Sn2PbZnS2Se2 [P2/m, monoclinic] was studied in LAK, where its volume per atom equals 27.1 A^3/atom.

Within PET-OMat-S+D3(BJ) (machine-learned potential), ordered K2Sn0.5Ge0.5SeTe [Pm, monoclinic] is found to have a volume per atom of 36.7 A^3/atom.

InGaPBi [P3m1, trigonal] was studied in HSE12s, where its volume per atom equals 28.5 A^3/atom.

ZnBeSi2Sb4 [I-4, tetragonal] was studied in DFT-r2SCAN, where its volume per atom equals 26.0 A^3/atom.

Within HSE06+D3(BJ), MoSTe [P-6m2, hexagonal] is found to have a volume per atom of 19.5 A^3/atom.

α-Ga2O3 [R-3c, rhombohedral] was studied in DFT-r2SCAN, where its volume per atom equals 9.6 A^3/atom. In the lab, Ga2O3 (C2/m) shows a volume of 10.44 Å³/atom (273 K, diffraction).

AlSrN [P4/nmm, tetragonal] was studied in DFT-HSE06, where its volume per atom equals 18.7 A^3/atom.

Within DFT (LDA), CaCu2GeSe4 [I-42m, tetragonal] is found to have a volume per atom of 23.0 A^3/atom.